First-principles data

Crystal, Space group, System, Theory, Result, observed
CuO3Os, No. 12, -, derived from the RPA on the spins' coupling (on r²SCAN+U's orbitals), RPA stabilisation of the most favourable antiparallel state with respect to the ferromagnet 301 meV per magnetic atom, -
Ba2ZrMoO6, Cm, -, r²SCAN+U, enthalpy of formation -3.2 eV per atom, -
PtTe, No. 194, NM calculation, r²SCAN+rVV10, volume per atom 22 Å³ per atom, PtTe (P63/mmc): volume = 19.93 Å³/atom (diffraction)
Mn5O8Zn3, No. 217, -, r²SCANh, computed energy gap 1.3 eV, -
AgNSTi, No. 59, -, r²SCANh, volume per atom 15 Å³ per atom, -
GeO5SiZn, No. 4, -, r²SCAN+rVV10, computed energy gap 3.7 eV, -
CoO4Ti2, No. 88, -, r²SCAN+U, G 49 GPa; Young's modulus E 135 GPa, -
AlMn4Nb2Ti, No. 123, "double counting: fixed, bands: r2scan, kelvin: 600", "r²SCAN+DMFT at 600 K with a fixed double counting, paramagnetic", band gap of the paramagnetic state from DMFT 0.0 eV; largest equal-time local moment ⟨m_z²⟩^(1/2) from dynamical mean-field theory (DMFT) 2.01 μ_B, -